crystal  space group  system  measured  method  remark  formation energy per atom [eV/atom]
BaNiPb3  I4mm  -  -  DFT-r2SCAN  -  -0.38
CrAu3  Pm-3m  -  -  PET-OMat-S (machine-learned potential)  -  0.04
C3S2  Cmce  -  -  DFT (LDA)  doubtful: it includes the strain energy of another functional's geometry  0.74
Y2ZnSb4  P-4m2, no. 115  -  -  MS0  -  -0.73
InGaCdO4  R3m, no. 160  -  -  DFT-HSE06  doubtful: it includes the strain energy of another functional's geometry  -1.55
Mn12Si5  R32, no. 155  -  -  DFT-r2SCAN  doubtful: it includes the strain energy of another functional's geometry  -0.14
Ga2Te2ClBr  P1  P1 order  -  PET-OMat-S (machine-learned potential)  doubtful: it includes the strain energy of another functional's geometry  -0.70
Ba2IrPtS6  Fm-3m, no. 225  -  -  DFT (LDA)  doubtful: it includes the strain energy of another functional's geometry  -0.85
double perovskite Ca2LaTaO6  -  -  -  DFT-r2SCAN  -  -3.42
Mn2Fe4CoNi5  Pmm2  -  -  DFT-r2SCAN  doubtful: it includes the strain energy of another functional's geometry  -0.01
Cs2BiF6  Fm-3m, no. 225  -  -  AM05  doubtful: it includes the strain energy of another functional's geometry  -2.40
Ta5Mo  Cmmm, no. 65  -  -  DFT-HSE06  doubtful: it includes the strain energy of another functional's geometry  -0.08
LaRuGe2  P2_1/m, no. 11  -  -  OFR2  doubtful: it includes the strain energy of another functional's geometry  -0.73
Mg4PbP2Sb2  P4/mmm  -  -  DFT-r2SCAN  -  -0.31
Ge3Bi2Se6  R3m, no. 160  -  -  DFT (LDA)  doubtful: it includes the strain energy of another functional's geometry  -0.28
RuCu3Al  I4mm, no. 107  -  -  SevenNet-l3i5 (machine-learned potential)  -  0.09
Cu2AlBO4  I-4, no. 82  -  -  SevenNet-l3i5 (machine-learned potential)  -  -1.67
CuAg7  I4/mmm  -  -  SevenNet-0 (machine-learned potential)  doubtful  0.04
Nb5MnIr4  P4/mmm  -  -  DFT-PBEsol  -  -0.41
ScLuZr6  P-6m2, no. 187  -  -  PET-OMat-S (machine-learned potential)  -  0.00
Ti6CoAu  I4/mmm, no. 139  -  -  DFT (LDA)  doubtful: it includes the strain energy of another functional's geometry  -0.19
YNiAl4Si2  R-3m, no. 166  -  -  PET-OMat-S (machine-learned potential)  -  -0.43
CoAu2CuIn2  P3m1, no. 156  -  -  PET-OMat-S (machine-learned potential)  -  0.06
CsInSe3  Cc, no. 9  -  -  DFT-r2SCAN  -  -0.90
Pt2Cu3Al2  R3m, no. 160  -  -  PET-OMAD-S (machine-learned potential)  -  -0.23
M-YTaO4  -  -  formation enthalpy -2067 kJ/mol (powder, 298 K, oxide melt solution calorimetry)  SevenNet-0+D3(BJ) (machine-learned potential)  -  -3.35
Pt2NbGe2  I4/mmm, no. 139  -  -  DFT-PBEsol  -  -0.13
CoPdNi4  Pm, no. 6  -  -  DFT-PBEsol  -  0.05
Au2SiSe3  Cmc2_1, no. 36  -  -  DFT-r2SCAN  -  -0.25
Ti6C3N2  C2/m, no. 12  -  -  WC  doubtful: it includes the strain energy of another functional's geometry  -1.36
TiSiC2  Pmm2  -  -  DFT-PBEsol  -  0.26
NaCu7O4  C2/m, no. 12  -  -  vdW-DF-cx  doubtful: it includes the strain energy of another functional's geometry  -0.50